compound & symmetry & case & experiment & functional & remark & result \\
\hline
MgPb4S4Se & Imm2 & (100) surface, 4.1 Å film & - & mBEEF & - & ionization energy 5.10 eV \\
β-CoAl & - & substitutional Au impurity at the Al site, 1/16 substitution & - & PBEsol & - & density of states N(E) averaged over approximately E$_{F}$ ± 0.4 eV 0.497 states/eV per atom \\
CoPtCu(110) slab & P4mm & 7.6 Å thick & - & PBEsol & - & WF 5.18 eV \\
La2Pd3TiGe4 & P-4m2 & neutral Pd vacancy (4-fold site), 30-atom cell, from the pure elements & - & WC & doubtful: it includes the strain energy of another functional's geometry & formation enthalpy 2.81 eV \\
ordered Al$_{0.25}$Ga$_{0.75}$P$_{0.5}$As$_{0.5}$ & I4/mmm & - & - & HSE06 & - & calculated E$_{g}$ 0.00 eV \\
Y3As2Bi & P-3m1 & (10-10) surface, 3.6 Å film & - & WC & doubtful & WF 3.91 eV \\
Ga3P2As & P3m1 & - & - & r2SCAN & - & lattice parameter along the a axis 3.892 Å; length of lattice vector c 19.27 Å \\
AlIrMo$_{5}$Ru & Pmm2 & - & - & rev-vdW-DF2 & - & density of states N(E) averaged over approximately E$_{F}$ ± 0.4 eV 0.626 states/eV per atom \\
Hf$_{2}$TiS$_{4}$Se$_{2}$ & - & neutral S vacancy (next to 3 Hf) in a sheet, 27-atom supercell & - & TPSS & - & ionization energy 5.23 eV \\
PdAgF$_{6}$ & P$\bar{1}$ & substitutional Cl impurity at the F site (site 1 of 6), 1/36 substitution & - & PBEsol & doubtful: the average over energy may be far from the value at the Fermi level itself, and can even change the other way & density of states N(E) averaged over approximately E$_{F}$ ± 0.4 eV 0.587 states/eV per atom \\
Ir$_{2}$Co$_{5}$(11$\bar{2}$0) slab & R$\bar{3}$m & 5.2 Å thick & - & optB88-vdW & - & calculated E$_{g}$ 0.00 eV \\
Ba$_{8}$RhAu$_{4}$ & R$\bar{3}$m & - & - & r2SCAN & - & lattice parameter along the a axis 9.330 Å; length of lattice vector c 22.61 Å \\
Mg15Si & P-6m2 & neutral Mg vacancy (site 2 of 5), 48-atom cell, Si-rich & - & LDA & doubtful: it includes the strain energy of another functional's geometry & formation enthalpy 0.94 eV \\
SrIrIn2Ga2 & Pmma & neutral Ir interstitial, 24-atom cell & - & SOGGA & - & density of states N(E) averaged over approximately E$_{F}$ ± 0.4 eV 0.222 states/eV per atom \\
brownmillerite Ca$_{2}$Al$_{2}$O$_{5}$ & - & substitutional Cd impurity at the Al site (4-fold site), 1/8 substitution & - & PET-OMat-S (machine-learned potential) & - & energy of substitution 6.37 eV \\
La$_{6}$NO$_{5}$ & C2/m & neutral O vacancy (site 2 of 3), relative to the pure elements, supercell of 36 atoms & - & SevenNet-l3i5 (machine-learned potential) & - & formation enthalpy 5.84 eV \\
Au$_{4}$In$_{3}$Sn$_{2}$Sb & P3m1 & - & - & PBEsol & - & density of states N(E) averaged over approximately E$_{F}$ ± 0.4 eV 0.381 states/eV per atom \\
Cu3NbS3Se & R3m & neutral Nb vacancy, 32-atom cell & - & LDA & - & total magnetization of the cell 0.984 Bohr magnetons; maximum atom-resolved spin moment 0.157 Bohr magnetons \\
MgHfZn2 & Fm-3m & Au substituting for Zn, 1 in 16 & - & PBEsol & - & density of states N(E) averaged over approximately E$_{F}$ ± 0.4 eV 0.324 states/eV per atom \\
Au4Al & I4/m & (101) surface, 11.6 Å film & - & BLYP & - & density of states N(E) averaged over approximately E$_{F}$ ± 0.2 eV 0.310 states/eV per atom \\
Y$_{3}$Si$_{4}$ & Cmcm & - & - & HSE06 & - & bulk modulus B$_{0}$ 81 GPa \\
Nb$_{2}$W$_{6}$Mo$_{3}$(100) slab & C2/m & 14.2 Å thick & - & HSE06 & - & calculated E$_{g}$ 0.00 eV \\
TiAg$_{2}$ & P6/mmm & - & - & EAM (force field) & - & isotropic shear modulus μ (Hill approximation) 31.45 GPa; Hill-averaged Young's modulus 86.54 GPa; single-crystal elastic constant C11 174.0 GPa; single-crystal elastic constant C12 101.0 GPa; single-crystal elastic constant C13 66.48 GPa; single-crystal elastic constant C33 230.5 GPa \\
Cu$_{2}$ZnSnS$_{4}$ & Pmn2$_{1}$ & substitutional Hg impurity at the Zn site, 1/4 substitution & - & HSE06 & doubtful: it includes the strain energy of another functional's geometry & energy of substitution 1.51 eV \\
Hf3TaFe4 & P4/mmm & - & - & r2SCAN+rVV10 & doubtful: it includes the strain energy of another functional's geometry & formation energy -0.11 eV per atom \\
Sr$_{8}$PtBi$_{5}$ & I$\bar{4}$ & neutral Sr vacancy (3-fold site), relative to the pure elements, supercell of 28 atoms & - & HSE06 & doubtful: it includes the strain energy of another functional's geometry & formation enthalpy 2.32 eV \\
KNaGdTaO$_{5}$(100) slab & P4/nmm & 11.3 Å thick & - & r2SCAN & - & ionization energy 4.06 eV \\
Mg3Y2Co2 & Cmmm & (100) surface, 7.4 Å film & - & PBEsol & - & average nearest-neighbor distance 2.630 Å; slab thickness between the outermost nuclei 5.677 Å; separation of the closest pair of atoms 2.206 Å \\
SrHN(010) slab & Cmcm & 12.6 Å thick & - & TM & - & ionization energy 2.26 eV \\
LiCuGa$_{2}$Se$_{4}$ & I$\bar{4}$2m & - & - & PBEsol & - & calculated E$_{g}$ 0.52 eV \\
NbO$_{2}$I & Pnma & sheet, thickness 1 layer & - & r2SCAN+rVV10 & - & cleavage energy 0.25 J m-2 \\
enargite-type Cu$_{3}$PSe$_{4}$ & - & substitutional Co impurity at the Cu site (site 2 of 2), 1/12 substitution & Cu3PSe4 (Pmn21): optical gap = 1.4 eV (at room temperature, by diffuse reflectance, on a powder) & HSE06 & doubtful: the result may owe much to the strain of another method's geometry & calculated widest gap in the density of states around E$_{F}$ 0.925 eV; calculated HOMO-LUMO gap 0.925 eV \\